Simulation summary

| compound | space group | system | functional | result | observed |
|---|---|---|---|---|---|
| Mg2SnTl2Te4 | C2/m | - | HISS+SOC | computed smallest direct gap 1.520 eV; hole mass (harmonic mean over directions) 0.287 m_e | - |
| Zn2AgCuTi8 | I4/mmm | - | DFT (r2SCAN) | energy of formation -0.13 eV/atom | - |
| Hf2ScN3 | P-3m1 | - | hybrid DFT (HSE06) | computed band gap 0.00 eV | - |
| VS2IBr | P-1 | - | vdW-DF3-opt2 | volume 24.5 Å³/atom | - |
| SrPb2O2I2 | C2/m | +2% biaxial strain in the (001) plane | r²SCAN+rVV10 | longest distance from I to its first shell of neighbours 3.247 Å; strain normal to the (001) plane -1.774 % | - |
| V2Se | P4/nmm | lattice parameters set to V2Te values | LDA (VWN) | computed band gap 0.00 eV | - |
| NaO2Cl | C2/c | uniaxially strained by +1% along [001] | AK13 | mean electronic relative permittivity 2.224; long-wavelength refractive index (mean over directions) 1.491 | - |
| PdSc2Si2 | P4/mbm | - | DFT (r2SCAN) | volume 16.9 Å³/atom | - |
| Cu3TiS4 | P-43m | - | DFT-LDA | energy of formation -0.73 eV/atom | - |
| NbTaMg4N6 | C2 | - | DFT (PBEsol) | bulk modulus 152 GPa | - |
| SbAsO4 | I41/a | - | DFT-LDA | volume 11.9 Å³/atom | SbAsO4 (P21/m): volume = 14.65 Å³/atom (diffraction) |
| NiNbHfSi3 | Amm2 | - | SCAN | density of states within about 0.2 eV of the Fermi level 0.467 states/eV per atom | - |